Calculated properties

crystal, space group, theory, remark, result, experiment
potassium samarium oxide KSmO2, R-3m, HSE06, 4f levels left out, calculated minimum direct band gap 5.42 eV, -
Ba4GeSiS8, Pmc21, HSE06, -, calculated minimum direct band gap 3.57 eV, -
ternary skutterudite Rh2Ge3Se3, R-3, r2SCAN+rVV10, -, calculated minimum direct band gap 0.67 eV, -
lanthanum manganese rhodium oxide LaMn3Rh4O12, Im-3, HSE06, -, calculated minimum direct band gap 2.44 eV; D_calc 7.17 g/cc; formation energy ΔEcp relative to the most competing phases -14 meV atom⁻¹, -
barium magnesium tetrafluoride, Cmcm, HSE06, -, calculated minimum direct band gap 9.54 eV, BaMgF4 (Cmc21): optical gap = 9.5 eV (absorption onset from transmission and excitation spectra)
Ba4Sb2O9, P63/m, HSE06, -, calculated minimum direct band gap 4.99 eV; calculated electronic band gap Eg with SOC included 4.90 eV, -
strontium calcium oxide SrCa3O4, R-3m, HSE06, -, calculated minimum direct band gap 5.37 eV, -
CsLu3Cu2Te6, P-3m1, HSE06, -, calculated minimum direct band gap 1.21 eV; calculated electronic band gap Eg with SOC included 0.11 eV, -
Cs3Bi2Br9, P-3m1, HSE06, -, calculated minimum direct band gap 3.15 eV, optical gap = 2.84 eV (spectroscopic ellipsometry)
BaCuSeF, P4/nmm, r2SCAN, -, calculated minimum direct band gap 1.72 eV, "band gap = 3.0 eV (P4/nmm, 298 K, bulk, undoped)"
AlTa2O6, P42/mnm, PBE0, -, calculated minimum direct band gap 2.29 eV; calculated electronic band gap Eg with SOC included 2.18 eV; D_calc 8.39 g/cc; formation energy ΔEcp relative to the most competing phases 44 meV atom⁻¹, -
Sr3B2S6, C2/c, HSE06, -, calculated minimum direct band gap 3.35 eV; calculated electronic band gap Eg with SOC included 3.30 eV, -
potassium thallium tin oxide K3Tl3SnO8, R-3m, HSEsol, -, calculated minimum direct band gap 2.54 eV; calculated electronic band gap Eg with SOC included 2.40 eV; D_calc 6.86 g/cc; formation energy ΔEcp relative to the most competing phases -4 meV atom⁻¹, -
Pb8Ge7WF48, P-1, PBE0, -, calculated minimum direct band gap 3.05 eV; D_calc 5.20 g/cc; formation energy ΔEcp relative to the most competing phases 1 meV atom⁻¹, -
cesium bismuth selenide Cs3Bi7Se12, Cm, HSE06, -, calculated minimum direct band gap 1.16 eV; calculated electronic band gap Eg with SOC included 0.58 eV, -
LaGaTe2, R-3m, HSE06+D3, -, calculated minimum direct band gap 1.85 eV; calculated electronic band gap Eg with SOC included 0.72 eV; D_calc 5.68 g/cc; formation energy ΔEcp relative to the most competing phases 159 meV atom⁻¹, -
potassium copper tantalum oxide K2CuTaO4, P4/mmm, HSE06, -, calculated minimum direct band gap 3.36 eV; calculated electronic band gap Eg with SOC included 3.12 eV, -
HgCdTeSe, R3m, HSE06+D3, -, calculated minimum direct band gap 0.48 eV; calculated electronic band gap Eg with SOC included 0.18 eV; D_calc 7.05 g/cc; formation energy ΔEcp relative to the most competing phases 39 meV atom⁻¹, -
HgAg2SI2, Cmc21, HSE06+D3, -, calculated minimum direct band gap 2.39 eV; calculated electronic band gap Eg with SOC included 2.24 eV; D_calc 6.51 g/cc; formation energy ΔEcp relative to the most competing phases 4 meV atom⁻¹, HgAg2SI2 (orthorhombic): density = 6.35 g/cm³ (X-ray density)
thallium(I) metaphosphate, P-421c, HSE06, -, calculated minimum direct band gap 4.59 eV, -
GaInAg2Te2Se2, C2, HSE06, -, calculated minimum direct band gap 1.14 eV, -
In2Ag2SeS3, C2, HSE06, -, calculated minimum direct band gap 1.35 eV, -
Gd2TiO5, Pnma, HSE06, -, calculated minimum direct band gap 5.25 eV; calculated electronic band gap Eg with SOC included 5.13 eV, -
calcite calcium carbonate, -, HSE06, -, calculated minimum direct band gap 7.33 eV, -
dialuminum tritelluride, Cc, HSE06, -, calculated minimum direct band gap 2.26 eV; calculated electronic band gap Eg with SOC included 1.99 eV, "Al2Te3 (hexagonal, P63mc): band gap = 2.2 eV; Al2Te3 (phase not stated): band gap = 2.4 eV"
silver mercury indium telluride AgHg2InTe4, I-42m, HSE06, -, calculated minimum direct band gap 0.48 eV, -
NbSiO4, Pnma, HSE06, -, calculated minimum direct band gap 2.19 eV; calculated electronic band gap Eg with SOC included 2.10 eV, -
zircon-type samarium orthovanadate, -, HSE06, 4f levels left out, calculated minimum direct band gap 4.60 eV, -
lithium indium telluride LiIn5Te8, P-42m, r2SCAN+rVV10, -, calculated minimum direct band gap 1.02 eV, -
rubidium copper selenide RbCuSe4, P212121, HSE06, -, calculated minimum direct band gap 1.91 eV; calculated electronic band gap Eg with SOC included 1.88 eV, -
magnesium cadmium sulfide MgCd4S5, I-4, HSE06, -, calculated minimum direct band gap 2.59 eV, -
cesium gadolinium beryllium telluride CsGdBeTe3, Cmcm, HSE06, -, calculated minimum direct band gap 2.15 eV; calculated electronic band gap Eg with SOC included 1.84 eV, -